First-principles data

Crystal; Space group; Functional; Remark; Result; lab value
cubic SrTiO3; Pm-3m; B3LYP; without LO-TO splitting; highest zone-center phonon 522 cm⁻¹; highest zone-centre phonon = 546 cm⁻¹ (cubic perovskite, earlier experimental reports)
rock-salt strontium oxide; #225; LDA; -; static dielectric constant 18.6; static permittivity = 13.3 (cubic)